Computed values

PBEsol gives MoP (P-6m2) (-1.2% biaxial strain in the (0001) plane) (remark: without LO-TO splitting) a highest Γ-point phonon frequency of 422 cm⁻¹. When unstrained MoP (P-6m2) is measured, the highest zone-centre phonon is 409 cm⁻¹ (single crystal, Raman at room temperature).

PBEsol predicts that an isolated sheet of gallium monoselenide (+1.2% in-plane biaxial strain) (remark: without LO-TO splitting) has a highest Γ-point phonon frequency of 301 cm⁻¹.

PET-OMAD-S (machine-learned potential) predicts that GaAlAsSb (P3m1) (uniaxial [0001] strain of -1.6%) (remark: without LO-TO splitting) has a highest Γ-point phonon frequency of 321 cm⁻¹.

LDA predicts that K2BrI (P4/mmm) (remark: without LO-TO splitting) has a highest Γ-point phonon frequency of 156 cm⁻¹.